First-principles data

PBEsol0 run on Pb2ZrTiO6 (I4mm), biaxially strained by -0.75% in the (001) plane finished: calculated VBM–CBM gap = 4.0 eV
PET-OMAD-S (machine-learned potential) run on phenacite-type Ge3N4, biaxially strained by -1% in the (0001) plane finished: average volume per atom = 12 Å³ per atom
GFN1-xTB (tight binding) run on alpha-Ga2O3 finished: average volume per atom = 10 Å³ per atom [experiment: Ga2O3 (C2/m): volume = 10.44 Å³/atom (273 K, diffraction)]
PET-OMat-S (machine-learned potential) run on PtNi2CoAl2 (P4mm) finished: wavenumber of the lowest-lying optical phonon at the Brillouin zone centre (negative if imaginary) = 104.1 cm^-1
GGA-PBEsol run on IrMoS4, 2D sheet finished: mean nearest-neighbour distance = 2.389 Å, thickness between the outermost atoms = 3.154 Å, a-axis length = 3.352 Å, unit cell dimension b = 5.450 Å, average S-site bond length (first coordination sphere) = 2.458 Å
GGA-PBE run on HfVO4 (I41md) finished: elastic tensor component C13 = 136.0 GPa, elastic tensor component C33 = 434.9 GPa, elastic tensor component C44 = 103.8 GPa, Poisson's ratio νH in the Hill approximation = 0.293, longitudinal wave velocity of the polycrystalline aggregate = 6.848 km/s, transverse elastic wave velocity in the polycrystal = 3.702 km/s
GGA-PBE run on Ni6SiS2 (I4mm) (remark: doubtful: it includes the strain energy of another functional's geometry) finished: ΔHf = -0.4 eV/atom
GGA-PBEsol run on L10 CoNi, under 5 GPa pressure finished: volume strain εV = -2.021 %
r²SCAN run on ordered PbS0.375Se0.625 (C2/m) finished: theoretical density = 7.854 g/cm3, mean nearest-neighbour distance = 3.026 Å, a-axis length = 14.95 Å, unit cell dimension b = 8.628 Å, lattice parameter c = 7.473 Å, lattice parameter β (conventional cell) = 109.5 °
WC run on cubic KCdF3 finished: Hill-averaged shear modulus GH = 21.91 GPa, modulus of elasticity (Hill average) = 58.76 GPa, elastic tensor component C11 = 119.3 GPa, elastic tensor component C12 = 32.59 GPa, elastic tensor component C44 = 13.36 GPa
revTPSS run on Ta2TiVO8 (Imm2) finished: electronic DOS in a window of about ±0.4 eV centered on the Fermi energy = 0.336 states/eV per atom, spin polarisation near the Fermi level = 79.79 %, highest spin magnetic moment among all atomic sites = 2.021 μ_B
GGA-PBE run on HfO2 (Pca21) (remark: doubtful: it includes the strain energy of another functional's geometry) finished: ΔHf = -3.5 eV/atom [experiment: HfO2 (monoclinic, P21/c): formation enthalpy = -1144.7 kJ/mol (298 K)]
GGA-PBEsol run on Li2SnWTe6 (R3) finished: average volume per atom = 29 Å³ per atom
PBE+U run on BaCr2O4 (Pmn21) finished: magnetization M = 0.0 μ_B/atom
LDA run on Sc2Ge2Se5 (P-3m1) finished: average volume per atom = 22 Å³ per atom
PBE+D3(BJ) run on InBN2 (R3) finished: average volume per atom = 12 Å³ per atom